Computed values

DFT (LDA) gives WSi3O8 in C2 (remark: doubtful: it relaxed to a cell whose proportions differ from the given one's by over 8%) an atomic volume of 13.3 Å³ per atom.
DFT (LDA) predicts that Mn6AgZnN2 in P4/mmm (+1% uniaxial strain along [110]) has an atomic volume of 10.5 Å³ per atom.
DFT-PBEsol predicts that Cs2LiAsI6 in P4/mmm (+3% biaxial strain in the (001) plane) has an atomic volume of 40.3 Å³ per atom.
DFT (LDA) predicts that Al2CS in P3m1 has an atomic volume of 15.1 Å³ per atom.
PET-OMAD-S (machine-learned potential) predicts that NbSb2 in C2/m (-3.6% biaxial strain in the (010) plane) has an atomic volume of 21.4 Å³ per atom. As measured, unstrained NbSb2 (C2/m) has a volume of 22.35 Å³/atom (diffraction).
DFT-PBEsol predicts that FePb2TaO6 in Pmma (remark: not the ground state) has an atomic volume of 12.6 Å³ per atom.
DFT-PBEsol gives TaNb5AsP5 in Cm an atomic volume of 15.8 Å³ per atom.
DFT (LDA) predicts that rock-salt GaN in Fm-3m (-0.8% uniaxial strain along [111]) has an atomic volume of 9.1 Å³ per atom. Experimentally, unstrained GaN (P63mc) has a volume of 11.52 Å³/atom (diffraction).
DFT-r2SCAN predicts that tetragonal zirconium trialuminide (+3% biaxial strain in the (001) plane) has an atomic volume of 18.0 Å³ per atom. As measured, unstrained ZrAl3 (I4/mmm) has a volume of 17.34 Å³/atom (diffraction).
DFT-PBE predicts that Ca3La3CdPb in R-3m has an atomic volume of 34.3 Å³ per atom.
DFT-PBEsol predicts that AgAlSSe in R3m (-1.5% biaxial strain in the (0001) plane) has an atomic volume of 22.6 Å³ per atom.
rigid-ion Morse (force field) gives ZrTi3O8 in C2/m (at 6 GPa) an atomic volume of 10.8 Å³ per atom.